Computed values

LDA run on MgTaPtAu (space group P4mm, no. 99) finished: DOS near EF (about ±0.4 eV) = 0.580 states/eV per atom
LDA run on Sb₂Se₃S (space group Cm, no. 8) (remark: doubtful: it includes the strain energy of another functional's geometry) finished: heat of formation = -0.22 eV per atom
r²SCAN run on Ca₃Bi₃As₂PS₃ (space group Cm, no. 8) finished: harmonic average of the effective mass of holes over crystal directions = 0.473 m₀
GGA-PBEsol run on CsRbAg6Te4 (space group C2/m), +1.6% uniaxial strain along [001] (remark: doubtful: the result may have an error that comes from the set-up or the analysis) finished: harmonic average of the effective mass of holes over crystal directions = 0.468 m₀
rev-vdW-DF2 run on TCNE (space group P2₁/c, no. 14), +0.8% isotropic strain within the (010) plane (remark: doubtful) finished: harmonic average of the effective mass of holes over crystal directions = 2.117 m₀
MN15-L run on cuprous ferrite (space group P6₃/mmc, no. 194), ↑↑↓↓ finished: net magnetic moment μ = 0.00 μ_B/atom; vs observed: CuFeO2 (delafossite, rhombohedral, R-3m): saturation moment per atom 1.25 μB (powder, in a saturating field, 8 K, pulsed-field magnetization)
HSE run on SrCoAlO₆ (space group P3̄1c, no. 163) finished: net magnetic moment μ = 0.44 μ_B/atom
r²SCAN run on VPt₂Al₄ (space group R3̄m, no. 166), uniaxial strain ε = +2% along [11̄00] (remark: not the ground state) finished: net magnetic moment μ = 0.00 μ_B/atom